When CsRbGa2BrCl5 (#44) is calculated with PBE+D3, the calculated lowest direct bandgap is 2.020 eV.
We ran GLLB-SC on ordered In0.75Ga0.25P (#215) (-3% strain applied along the [111] axis) and found that its calculated lowest direct bandgap is 1.579 eV. In the lab, In0.75Ga0.25P (P63mc) shows a band gap of 1.6 eV (nanostructure, 10 K, photoluminescence assigned to band-to-band emission).